Computed values

Task: estimate the PBEsol result for alpha-Mg.
Answer: intrinsic resistivity at 300 K 4 micro-ohm cm
Experimentally, it has a resistivity of 4.45 μΩ cm (hexagonal, 298 K).

Q: What does PBEsol give for omega-phase Ti?
A: The intrinsic resistivity at 300 K is 51 micro-ohm cm.
Measurements on Ti (P63/mmc) find a resistivity of 42 μΩ cm (293 K, handbook value).

Q: What does PBEsol give for PdTe2 (P-3m1) (biaxially strained by +2.4% in the (0001) plane)?
A: The intrinsic resistivity at 300 K is 20 micro-ohm cm.
Experimentally, unstrained PdTe2 (P-3m1) has a resistivity of 23 μΩ cm (single crystal, 295 K, electrical transport).

Task: estimate the PBEsol result for body-centered cubic Ta (biaxially strained by +1% in the (001) plane).
Answer: intrinsic resistivity at 300 K 13 micro-ohm cm
As measured, unstrained Ta (Im-3m) has a resistivity of 12.45 μΩ cm (293 K).